Calculated properties

PBEsol gives baddeleyite-type TaNO a static k value of 26.2.
HISS predicts that NaZnAs (P6̄m2) has a theoretical Eg (direct) of 1.428 eV.
r²SCAN gives CsClF₂ (C2/m) (remark: doubtful) a directionally averaged hole effective mass (harmonic mean) of 6.385 mₑ.
PET-OMat-S (machine-learned potential) predicts that zinc-blende boron arsenide ((110) biaxial strain, ε = +2%) has a wavenumber of the lowest-lying optical phonon at the Brillouin zone centre (negative if imaginary) of 653.9 1/cm, a Tr(κL)/3 at 300 K of 950.4 W/mK and an average κL at 300 K (isotopically pure) of 1078 W/mK. In experiments on unstrained BAs (zincblende, F-43m), the thermal conductivity is 1160 W/(m K) (single crystal, 298 K, natural boron, highest of many spots, time-domain thermoreflectance).
r²SCAN gives MgHg₃Zn₂S₂Se₄ (P1) an average distance from Hg to its 4 nearest neighbors of 2.638 Å.
LDA predicts that CsRbO (F4̄3m) has a directionally averaged hole effective mass (harmonic mean) of 2.468 mₑ.
HSE06 predicts that IrIn6 (P4/mmm) has a wavenumber of the lowest-lying optical phonon at the Brillouin zone centre (negative if imaginary) of 30.83 1/cm.
MS2 gives Na₂AlGaSe₄ (I4̄) (remark: doubtful: it includes the strain energy of another functional's geometry) a mixing energy relative to NaAlSe₂ and NaGaSe₂ in the I4̄2d structure of 0.358 meV per atom.
r²SCAN predicts that In₄P₃As (P3m1) has a wavenumber of the lowest-lying optical phonon at the Brillouin zone centre (negative if imaginary) of 40.47 1/cm.
PET-OMat-S (machine-learned potential) predicts that GaAlB2Sb4 (Pmm2) (+3% biaxial strain in the (001) plane) has an energy relative to the unstrained structure of 13.57 meV per atom and a mean in-plane stress (negative in compression) of 2.968 GPa.
r²SCAN gives Sn₃SiGe₄ (Cm) (ε_[001] = -1.5%, uniaxial) a theoretical energy gap of 0.00 eV.
HSE06+D3(BJ) gives Sc2SiGeSe6 (R3) (-4.5% biaxial strain in the (0001) plane) a theoretical Eg (direct) of 1.859 eV, an energy relative to the unstrained structure of 41.16 meV per atom and a mean in-plane stress (negative in compression) of -6.742 GPa.
r²SCAN gives epsilon-bismuth(III) oxide ((100) biaxial strain, ε = -1.5%) a b of 12.50 Å, a c-axis lattice parameter of 5.519 Å, a ρ of 8.610 g/cm^3, a mean nearest-neighbour distance of 2.110 Å, a shortest Bi nearest-neighbour distance of 2.093 Å and a largest Bi–ligand distance in the first coordination shell of 2.521 Å. In the lab, Bi2O3 (Pccn) shows a = 4.955, b = 12.73, c = 5.585 Å (293 K, diffraction, on the paper's own axes). In the lab, unstrained Bi2O3 (bismite, P21/c) shows a density of 9200 kg/m³ (298 K).
r²SCAN predicts that Cd4HgS5 (R3m) (at 8 GPa) has a cell volume per atom of 23.0 A^3/atom.
r²SCAN gives Al2B3N5 (I-4m2) a lattice parameter a of 2.743 Å, a c-axis lattice parameter of 20.08 Å, a ρ of 3.439 g/cm^3, a mean nearest-neighbour distance of 1.682 Å, a shortest N nearest-neighbour distance of 1.623 Å and a largest N–ligand distance in the first coordination shell of 1.818 Å.
PBEsol predicts that MgZn₅Te₂Se₄ (Cm) has a ΔEf of -0.62 eV/atom.
HSE06 predicts that Fe₂CrCSn (P4/mmm) (ε_[001] = +3%, uniaxial) has a total magnetic moment per atom of 1.96 μ_B/atom.
LDA predicts that Cd₂BeZnS₂Se₂ (Pm) has a directionally averaged hole effective mass (harmonic mean) of 0.330 mₑ.
PBEsol gives Ti₂Rh (I4/mmm) a single-crystal elastic constant C13 of 124.5 GPa, a single-crystal elastic constant C33 of 253.1 GPa, a single-crystal elastic constant C44 of 105.0 GPa, a Poisson's ratio (Voigt–Reuss–Hill average) of 0.280, a vL (polycrystal) of 6.340 km s⁻¹ and a transverse elastic wave velocity in the polycrystal of 3.505 km s⁻¹.
vdW-DF-cx predicts that BaCdLa2O5 (Immm) (on the lattice of BaMgLa2O5) has a theoretical Eg (direct) of 2.500 eV.
HSE06 predicts that 2-manganese tetraphosphide has a theoretical energy gap of 1.59 eV. In experiments on MnP4 (monoclinic 8-layer (8L), C2/c), the band gap is 0.28 eV (single crystal, thermal gap, twice the resistivity activation energy, resistivity vs temperature).
r²SCAN predicts that InAlBi₂ (P4̄m2) has a wavenumber of the lowest-lying optical phonon at the Brillouin zone centre (negative if imaginary) of 24.97 1/cm.
OFR2 predicts that zinc-blende GaAs (F-43m) has a theoretical energy gap of 0.74 eV. When it is measured, the band gap is 1.42 eV (zincblende, 300 K, spectroscopic ellipsometry).
r²SCAN gives Y6Pd2LiHg3 (I4mm) a cell volume per atom of 23.9 A^3/atom.
PBEsol predicts that RuNi3Si8 (Pm-3m) (remark: without LO-TO splitting) has a highest optical phonon frequency at Γ of 443 1/cm.
LDA predicts that VPd₂Cu (P4/mmm) has a Debye temperature (elastic) of 408.9 K.
GW (G0W0 from HSE06) predicts that ZnPbO3 (R-3) has a theoretical Eg (direct) of 1.518 eV.
MACE-MPA-0 (machine-learned potential) gives Ti3Ir (Fm-3m) a compression modulus of 185 GPa.
r²SCAN predicts that Mg₅SSe₄ (R3m) has a cell volume per atom of 25.5 A^3/atom.
PBEsol predicts that CoCuIn3 (P3m1) (+3% biaxial strain in the (11-20) plane, other dimensions held) has an electron-phonon resistivity at 300 K of 14.0 uOhm cm.
r²SCAN gives rubidium hexafluorotantalate (RbTaF₆) (Fm3̄m) (ε_[001] = +2%, uniaxial) a ρ of 2.953 g/cm^3, a mean nearest-neighbour distance of 2.020 Å, a shortest Ta nearest-neighbour distance of 1.907 Å, a largest Ta–ligand distance in the first coordination shell of 1.908 Å and a mean transverse normal strain of -0.106 %.
PBEsol gives cuprite copper(I) oxide (remark: without LO-TO splitting) a highest optical phonon frequency at Γ of 654 1/cm. Measurements on Cu2O (Pn-3m) find a highest zone-centre phonon of 605 cm⁻¹ (cuprite, single crystal, infrared reflectance with Kramers-Kronig transformation).